chalcostibite copper antimony disulfide, substitutional In impurity at the Cu site (In_Cu), 1-in-8 replacement by r²SCAN → unit-cell parameter a 6.176 Å, unit-cell edge length b 3.796 Å, cell length c 14.55 Å, ⟨d_NN⟩ (dopant site, 4-fold coordination) 2.478 Å, change in average atomic volume 1.881 %
FePt3 in I4/mmm by r²SCAN → unit-cell parameter a 3.899 Å, cell length c 7.753 Å
InTeI in C2/m, no. 12, substitutional Br impurity at the I site (Br_I), 1-in-12 replacement by r2SCAN+D3(BJ) → unit-cell parameter a 15.78 Å, unit-cell edge length b 4.399 Å, cell length c 7.516 Å, average distance from the dopant site to its nearest neighbor 2.507 Å, change in average atomic volume -0.530 %
Ga2Se2Te in I4_1md, no. 109 by r²SCAN → unit-cell parameter a 7.343 Å, cell length c 10.82 Å; vs measured: a = 7.261, c = 10.72 Å (diffraction)
ordered Sn0.3125Ge0.5625Si0.125 in Cm, no. 8 by r²SCAN → unit-cell parameter a 7.259 Å, unit-cell edge length b 4.191 Å, cell length c 27.68 Å
Ca2Pt2Sn in C2/m, no. 12 by r²SCAN → unit-cell parameter a 9.909 Å, unit-cell edge length b 5.745 Å, cell length c 4.438 Å
Al7N2As5 in Cm, no. 8, substitutional Te impurity at the As site (Te_As) (site 3 of 3), 1-in-10 replacement by r²SCAN → unit-cell parameter a 6.401 Å, unit-cell edge length b 26.97 Å, cell length c 3.767 Å, ⟨d_NN⟩ (dopant site, 4-fold coordination) 2.684 Å, change in average atomic volume 1.820 %
Pd3Al in P4/mbm, no. 127, substitutional Si impurity at the Al site (Si_Al), 1-in-8 replacement by r²SCAN → unit-cell parameter a 5.370 Å, cell length c 4.036 Å, ⟨d_NN⟩ (dopant site, 8-fold coordination) 2.545 Å, change in average atomic volume -0.211 %